First-principles data

[HSE06] DyNiSb in F-43m: lattice constant a = 6.304 angstrom; vs measured: a = 6.308 Å (diffraction)
[r²SCAN] NaInO2 in R-3m: lattice constant a = 3.241 angstrom, unit-cell parameter c = 16.317 angstrom; vs measured: a = 3.235 Å (rhombohedral delafossite, hexagonal setting)
[PBE+D3] L12 Au3Pd in Pm-3m: lattice constant a = 4.045 angstrom
[BLYP] MnAl2O4 spinel in Fd-3m: lattice constant a = 8.327 angstrom; vs measured: a = 8.258 Å (galaxite, spinel, 298 K, X-ray diffraction)
[PBE] orthorhombic Ca2Ge: lattice constant a = 7.665 angstrom, lattice parameter b = 4.857 angstrom, unit-cell parameter c = 9.072 angstrom; vs measured: a = 7.734, b = 4.834, c = 9.069 Å (diffraction, on the paper's own axes)
[r²SCAN] B6Na3O13V in P212121: lattice constant a = 7.657 angstrom, lattice parameter b = 10.181 angstrom, unit-cell parameter c = 12.463 angstrom; vs measured: a = 7.736, b = 10.188, c = 12.57 Å (273 K, diffraction, on the paper's own axes)
[optB88-vdW] cubic perovskite Cl3MnTl in Pm-3m: lattice constant a = 4.987 angstrom; vs measured: a = 5.02 Å (G0, cubic perovskite, 330 K)
[PBEsol] Fe2GaMn in Fm-3m: lattice constant a = 5.607 angstrom
[OFR2] cubic CdF2: lattice constant a = 5.368 angstrom; vs measured: a = 5.41 Å (CaF2 type)
[PBEsol] orthorhombic Sb2Se3 in Pnma: lattice constant a = 11.801 angstrom, lattice parameter b = 3.979 angstrom, unit-cell parameter c = 11.321 angstrom; vs measured: a = 11.775, b = 3.975, c = 11.626 Å (orthorhombic, 300 K, Pnma setting, powder XRD, on the paper's own axes)
[vdW-DF2] B6LaNi12 in Cmc21: lattice constant a = 9.823 angstrom, lattice parameter b = 7.593 angstrom, unit-cell parameter c = 11.370 angstrom; vs measured: a = 9.598, b = 7.414, c = 11.075 Å (diffraction, on the paper's own axes)
[LAK] fcc Ir in Fm-3m: lattice constant a = 3.875 angstrom; vs measured: a = 3.84 Å (fcc, 298 K)
[r²SCAN] NaS2Yb in R-3m: lattice constant a = 3.950 angstrom, unit-cell parameter c = 19.530 angstrom; vs measured: a = 3.895, c = 19.831 Å (rhombohedral alpha-NaFeO2 delafossite, hexagonal setting, X-ray diffraction)
[LDA] hexagonal Br3La: lattice constant a = 7.793 angstrom, unit-cell parameter c = 4.418 angstrom; vs measured: a = 7.971, c = 4.522 Å
[r²SCAN] L10 FePt in P4/mmm: lattice constant a = 2.732 angstrom, unit-cell parameter c = 3.726 angstrom; vs measured: a = 2.72, c = 3.72 Å (tetragonal, primitive tetragonal cell, X-ray powder diffraction)
[MS2] rhombohedral perovskite CsGeI3: lattice constant a = 8.373 angstrom, unit-cell parameter c = 10.517 angstrom; vs measured: a = 8.358, c = 10.61 Å (293 K, diffraction)
[HSE06] AuEuSb in P63/mmc: lattice constant a = 4.707 angstrom, unit-cell parameter c = 8.623 angstrom; vs measured: a = 4.669, c = 8.486 Å
[BLYP] Ni2SiO4 in Fd-3m: lattice constant a = 8.205 angstrom; vs measured: a = 8.044 Å (spinel, single crystal, single-crystal X-ray diffraction)
[r2SCANh] BaEu2O5Zn in Pnma: lattice constant a = 12.496 angstrom, lattice parameter b = 5.769 angstrom, unit-cell parameter c = 7.175 angstrom; vs measured: a = 7.179, b = 12.536, c = 5.791 Å (orthorhombic green phase (BaY2CuO5 type), (Pbnm setting, x-ray powder Rietveld refinement, on the paper's own axes)
[B3LYP] GeO4Zr in I41/a: lattice constant a = 4.900 angstrom, unit-cell parameter c = 10.688 angstrom; vs measured: a = 4.866, c = 10.55 Å
[LDA] rutile SnO2 in P42/mnm: lattice constant a = 4.723 angstrom, unit-cell parameter c = 3.190 angstrom; vs measured: a = 4.735 Å (rutile)
[revPBE+D3] BaGa4Se7 in Pc: lattice constant a = 7.617 angstrom, lattice parameter b = 6.485 angstrom, unit-cell parameter c = 14.589 angstrom, β = 121.19 degrees; vs measured: a = 7.625, b = 6.511, c = 14.702 Å (X-ray diffraction, on the paper's own axes)
[r2SCAN0] Te3Tl2 in Cc: lattice constant a = 12.139 angstrom, lattice parameter b = 6.893 angstrom, unit-cell parameter c = 10.620 angstrom, β = 123.20 degrees
[revPBE] scheelite F4GdLi: lattice constant a = 5.356 angstrom, unit-cell parameter c = 11.170 angstrom